DFT (r2SCAN) predicts that Mg3ZnO4 (Pm-3m) has an atomic volume of 9.4 Å³ per atom.

AM05 predicts that tetragonal SrTiO3 (I4/mcm) has a theoretical band gap of 1.83 eV. Experiment gives it a band gap of 3.25 eV (perovskite, single crystal, 8 K, time-gated photoluminescence).

DFT-PBE predicts that Mo6CuPt (Pm-3, #200) has an electronic density of states near the Fermi level (within about 0.2 eV) of 0.840 states/eV per atom.

HSE06@PBE gives InAl2N3 (Cc, #9) ((001) plane strained biaxially by -2.25%, remaining dimensions unchanged) a theoretical band gap of 3.57 eV.

DFT-PBEsol predicts that CoPt2Ni (Cm, #8) ([100] axis strained by -1.5%, remaining dimensions unchanged) has an electronic density of states near the Fermi level (within about 0.2 eV) of 1.164 states/eV per atom, a mean Fermi velocity ⟨vF⟩ of 2.858 10⁵ m/s, a spin polarisation near the Fermi level of -53.48 %, a largest atomic spin magnetic moment of 1.856 μ_B, an E_strain of 4.112 meV atom⁻¹ and an axial stress under uniaxial loading (tensile positive) of -6.692 GPa.

optB88-vdW predicts that HfSn2S3Se3 (Cm, #8) has an atomic volume of 25.4 Å³ per atom.

DFT-PBEsol predicts that BiSbSTe2 (Pm, #6) (+2.25% biaxial strain parallel to (001)) has an atomic volume of 31.0 Å³ per atom.

DFT-PBEsol gives alpha-cesium lead iodide (Pm-3m, #221) (external pressure of 1 GPa) (remark: without LO-TO splitting) an ω_max(Γ) of 97 cm⁻¹.

optB86b-vdW gives a sheet of MnFeP2Te6 an electron work function of 4.57 eV.

DFT-PBEsol gives CdMn2ZnTe4 (Cm, #8) (+2% biaxial strain parallel to (001)) an atomic volume of 31.2 Å³ per atom.

PBE+U predicts that NaHg2NiF7 (Imma) has an atomic volume of 15.0 Å³ per atom.

DFT-PBEsol predicts that HfTiW2O10 (Pmm2) has a theoretical lowest direct bandgap of 0.386 eV.

DFT-PBEsol gives Cu2Fe2PAs (P4mm, #99) a formation energy of -0.07 eV/atom.

PW91 predicts that a sheet of MoVS4 (uniaxially strained in-plane by +1.6%, normal to a shortest lattice vector) has a theoretical band gap of 0.00 eV.

DFT-PBE gives Mg6ZnSn (P4/mmm, #123) an electronic density of states near the Fermi level (within about 0.2 eV) of 0.419 states/eV per atom.

GFN1-xTB (tight binding) gives ZrMo2SnS8 (P2, #3) (remark: doubtful: it relaxed to a cell whose proportions differ from the given one's by over 8%; without LO-TO splitting) an ω_max(Γ) of 369 cm⁻¹.